Within HSE06 hybrid DFT, HfPrSbO₆ (P312, #149) (remark: 4f levels left out) is found to have a calculated Eg^dir of 5.33 eV. Within HSE06 hybrid DFT, MgOsF6 (R-3) is found to have a calculated Eg^dir of 2.28 eV. PdMnF₆ (R3̄, #148) was studied in HSE06 hybrid DFT, where its calculated Eg^dir equals 3.48 eV. MgSrBaO₃ (C2/c, #15) was studied in HSE06 hybrid DFT, where its calculated Eg^dir equals 5.20 eV, its mass per unit volume equals 4.99 g/cm^3 and its energy above the convex hull of competing phases equals 63 meV per atom. ZnHgMg₂Se₄ (I4̄2m, #121) was studied in HSE06 hybrid DFT, where its calculated Eg^dir equals 2.13 eV. When InPS4 (I-4) is measured, the band gap is 3.44 eV and the density is 3.177 g/cm³ (tetragonal, calculated from X-ray cell). Within HSE06 hybrid DFT, InPS₄ (I4̄, #82) is found to have a calculated Eg^dir of 3.68 eV, a mass per unit volume of 2.98 g/cm^3 and an energy above the convex hull of competing phases of -16 meV per atom. AgNdTe₂ (P4̄2₁m, #113) was studied in r²SCANh (remark: 4f levels left out), where its calculated Eg^dir equals 1.65 eV and its calculated band-gap energy (incl. SOC) equals 1.54 eV. MgSbF₅ (C2/c, #15) was studied in r2SCAN meta-GGA, where its calculated Eg^dir equals 4.97 eV. Within r²SCANh, In2Ti2O7 (C2/m) is found to have a calculated Eg^dir of 4.70 eV, a mass per unit volume of 4.86 g/cm^3 and an energy above the convex hull of competing phases of 32 meV per atom. BaGa4O7 (C2/c) was studied in HSE06 hybrid DFT, where its calculated Eg^dir equals 4.25 eV, its mass per unit volume equals 4.85 g/cm^3 and its energy above the convex hull of competing phases equals -8 meV per atom. Within r²SCAN+U, CaSrSi (Pnma, #62) is found to have a calculated Eg^dir of 0.71 eV. Hg2CdTe2S (I-4m2) was studied in HSE06 hybrid DFT, where its calculated Eg^dir equals 0.48 eV. Within HSE06 hybrid DFT, Ga₂Ge₂S₅ (Pna2₁, #33) is found to have a calculated Eg^dir of 2.89 eV. Within HSE06 hybrid DFT, CdBe2Te3 (Cmc21) is found to have a calculated Eg^dir of 2.84 eV and a mass per unit volume of 5.49 g/cm^3. Within HSE06 hybrid DFT, MgCa₂BaSi₂O₈ (P3̄, #147) is found to have a calculated Eg^dir of 7.13 eV. Within HSE06 hybrid DFT, BaSb₂B₂O₇ (R32, #155) is found to have a calculated Eg^dir of 4.15 eV and a calculated band-gap energy (incl. SOC) of 3.58 eV. Within HSE06 hybrid DFT, Ag₃NSeO₃ (R3c, #161) is found to have a calculated Eg^dir of 1.97 eV and a calculated band-gap energy (incl. SOC) of 1.80 eV. Within HSE06 hybrid DFT, Ga₄GeSb₂Te (I4̄2m, #121) is found to have a calculated Eg^dir of 0.83 eV and a calculated band-gap energy (incl. SOC) of 0.60 eV. Within HSE06 hybrid DFT, ZnSrBaP₂ (Cmc2₁, #36) is found to have a calculated Eg^dir of 1.49 eV. ScCuSrSe₃ (Cmcm, #63) was studied in HSE06 hybrid DFT, where its calculated Eg^dir equals 1.82 eV. Cu₃AsSe₂S₂ (C2, #5) was studied in HSE06 hybrid DFT, where its calculated Eg^dir equals 0.37 eV. Within HSE06 hybrid DFT, beta-MnS (F-43m) is found to have a calculated Eg^dir of 3.35 eV. Within r2SCAN meta-GGA, titanium(III) oxyfluoride (P4₂/m, #84) is found to have a calculated Eg^dir of 0.50 eV. Within HSE06 hybrid DFT, Al₂CuAsSe₂ (I4̄m2, #119) is found to have a calculated Eg^dir of 1.85 eV.